Computed values

Experiment gives FeRh (Pm-3m) a volume of 13.41 Å³/atom (diffraction). At the DFT (r2SCAN) level, B2 FeRh (Pm-3m) shows an average volume per atom of 13.4 Å^3/atom.

At the DFT (r2SCAN) level, LiCu (Pm-3m) shows an average volume per atom of 12.4 Å^3/atom.

According to r²SCAN+rVV10, La3AlCl2 (P4/mmm) has an average volume per atom of 35.6 Å^3/atom.

At the DFT (PBEsol) level, MAX-phase Ti₂GaN shows an average volume per atom of 12.7 Å^3/atom.

At the DFT (r2SCAN) level, PtGeO₄ (P2/m, monoclinic) shows an average volume per atom of 10.1 Å^3/atom.

At the DFT (r2SCAN) level, ordered Hf₀.₅Zr₀.₅O₂ (P2₁, monoclinic) shows an average volume per atom of 11.3 Å^3/atom.

According to r²SCAN+rVV10, Tl₂GeI₄ (Pbam, orthorhombic) has an average volume per atom of 39.0 Å^3/atom.

At the DFT (r2SCAN) level, Y₂SbO₂ (I4/mmm, tetragonal) shows an average volume per atom of 19.6 Å^3/atom.

According to DFT (r2SCAN), ordered Cs₀.₂₅Li₀.₇₅Cl (I4̄m2, tetragonal) has an average volume per atom of 24.1 Å^3/atom.

Experimentally, SmZrF7 (P21) has a volume of 15.87 Å³/atom (diffraction). At the DFT (r2SCAN) level, SmZrF₇ (P2₁/c, monoclinic) shows an average volume per atom of 15.8 Å^3/atom.

According to r²SCAN+D4, NbSBr₂ (C2, monoclinic) has an average volume per atom of 26.9 Å^3/atom.

At the DFT (r2SCAN) level, ordered KTa₀.₅Nb₀.₅O₃ (Cm, monoclinic) shows an average volume per atom of 12.8 Å^3/atom.

At the r²SCAN+rVV10 level, CaNbOCl5 (P1) shows an average volume per atom of 23.9 Å^3/atom.

According to DFT (r2SCAN), NaRaNiGe (Cmcm) has an average volume per atom of 33.5 Å^3/atom.

According to DFT (r2SCAN), Mg₂RhP (P6₃/mmc, hexagonal) has an average volume per atom of 15.8 Å^3/atom.

At the DFT (r2SCAN) level, FeCr2Se4 (C2/m) shows an average volume per atom of 19.4 Å^3/atom.